First-principles data

With r²SCAN, we obtain for KAgNpS3 in Cmcm a formation enthalpy of -1.45 eV atom⁻¹.
Calculations on Mn₂GeIrO₆ in R3 with r²SCAN+U yield a volumetric mass density of 7.25 g/cm^3 and a density of states at the Fermi level of 0.281 per eV per atom.
With HSE06, we obtain for FePS in P21/c a calculated smallest direct band-gap energy Eg,dir of 1.61 eV.
With r²SCAN+U, we obtain for KCoF4 in P4/mbm a net magnetization of 0.00 μB per atom.
Calculations on alpha-MnTe in P6₃/mmc with r²SCAN yield a volumetric mass density of 6.19 g/cm^3, an energy relative to the most stable decomposition products of 28 meV per atom and an E_coh of 3.31 eV atom⁻¹. As measured, it has a density of 6 g/cm³ (hexagonal, 298 K) and a cohesive energy of 585 kJ/mol, or 3.03 eV per atom (heats of formation).
With an independent-particle absorption spectrum (r²SCAN+U, shifted to HSE06's gap), we obtain for V2SiO4 in Fd-3m (gap: HSE06, wavelength: 589, thickness: 500) a calculated offset of the absorption edge above Eg of 0.03 eV, a n(589 nm) of 2.13 and a Δn(589 nm) of 0.022.
Calculations on RbNbO₃ (rubidium niobium oxide) in P4mm with r²SCAN+rVV10 yield a formation enthalpy of -2.76 eV atom⁻¹.
Calculations on BaNi₄Ge₄ (barium nickel germanide) in I4/m with r²SCAN yield a formation enthalpy of -0.32 eV atom⁻¹.
Calculations on Sr₁₆Pb₇TiO₃₂ (strontium lead titanium oxide) in P2/m with r²SCAN yield a volumetric mass density of 6.55 g/cm^3 and an E_coh of 4.96 eV atom⁻¹.
With r²SCAN+rVV10, we obtain for CsRb₂As (cesium rubidium arsenide) in Fm-3m a volume per atom of 37.7 A^3/atom.
Calculations on urea (CH4ON2) in P-421m with PBE yield a calculated smallest direct band-gap energy Eg,dir of 4.98 eV. Experimentally, it has an optical gap of 6.18 eV (optical data).
With a learned potential, on a structure that the potential relaxed and DFT didn't, we obtain for Li3TlO3 in Cm a mean atomic volume of the structure optimised with a machine-learned potential and not with DFT of 11.43 A^3/atom, a ΔEf with both energy and relaxation from an ML potential instead of DFT of -1.581 eV atom⁻¹ and a ΔE_MLIP vs. competing phases (MLIP-relaxed, not DFT-relaxed) of 88 meV per atom.
With PBE, we obtain for La4Pt3Si2Te2 in Imm2 a volumetric mass density of 8.60 g/cm^3, an E_coh of 5.58 eV atom⁻¹ and a density of states at the Fermi level of 0.28 per eV per atom.
With r²SCAN+rVV10, we obtain for Tl₂YAuTe₃ (thallium yttrium gold telluride) in P2₁/m a volume per atom of 31.3 A^3/atom.
Calculations on CoFeVO₅ (cobalt iron vanadium oxide) in C2/c with r²SCAN+U yield a formation enthalpy of -1.88 eV atom⁻¹.
With r²SCAN+rVV10, we obtain for BrCl in Cmcm (non-spin-polarized) a volume per atom of 28.1 A^3/atom.
Calculations on Hf₃Ir₅B₂ (hafnium iridium boride) in P4/mbm with r²SCAN yield a volume per atom of 14.4 A^3/atom. Experiment gives it a volume of 14.25 Å³/atom (diffraction).
Calculations on La₂Co₂O₅ (lanthanum cobalt oxide) in Ima2 with HSE06 yield a volume per atom of 13.6 A^3/atom.
Calculations on AgMn₂O₄ (silver manganese oxide) in Imma with r²SCAN+U yield a volumetric mass density of 5.78 g/cm^3.
Calculations on Cs₃Si₅H in P6₃/mmc with r²SCAN+rVV10 yield a volumetric mass density of 2.77 g/cm^3, an energy relative to the most stable decomposition products of 214 meV per atom and an E_coh of 3.15 eV atom⁻¹.
Calculations on LiScTiO₄ (lithium scandium titanium oxide) in Pmc2₁ with r²SCAN yield a volumetric mass density of 3.63 g/cm^3, an energy relative to the most stable decomposition products of 43 meV per atom and an E_coh of 6.36 eV atom⁻¹.
With PBE, we obtain for FeF₂ (iron fluoride) in Cm a calculated smallest direct band-gap energy Eg,dir of 0.24 eV.
Calculations on USeS in Immm with r²SCAN yield a net magnetization of 0.88 μB per atom. Measurements on USeS (Pnma) find a saturation moment per atom of 0.5 μB (magnetisation).
With r²SCAN, we obtain for CePtP (cerium platinum phosphide) in P6₃/mmc a volumetric mass density of 9.91 g/cm^3, an energy relative to the most stable decomposition products of -113 meV per atom, an E_coh of 5.85 eV atom⁻¹ and a density of states at the Fermi level of 0.73 per eV per atom.
Calculations on KBaVSe4 in P21/m with PBE yield a net magnetization of 0.00 μB per atom.
Calculations on Ba₃Sc₂O₅Cl₂ in I4/mmm with r²SCAN yield an O-p weight at the VB edge of 93 %.
With PBE, we obtain for LiSrP (lithium strontium phosphide) in P-62m a net magnetization of 0.00 μB per atom.
Calculations on Rb₂NaRhF₆ (rubidium sodium rhodium fluoride) in Fm-3m with r²SCAN yield a r2SCAN high-frequency relative permittivity of 2.32.
With r²SCAN fit to orders, Monte Carlo, we obtain for LiAlVO₃ (lithium aluminum vanadium oxide) in C2 (transition: Curie) a TC from Jij fitted to energies of spin configurations of 486 K.
With PBE, we obtain for EuVO₃ (europium vanadium oxide) in Pm-3m a calculated energy gap of 0.00 eV.
With r²SCAN, we obtain for K2NaAlAs2 in Ibam a volumetric mass density of 2.84 g/cm^3, an energy relative to the most stable decomposition products of -62 meV per atom and an E_coh of 2.75 eV atom⁻¹. In experiments on it, the density is 2.85 g/cm³ (orthorhombic, X-ray density).
With r²SCAN+rVV10, we obtain for CsBi(SO₄)₂ in P321 a calculated energy gap of 4.94 eV.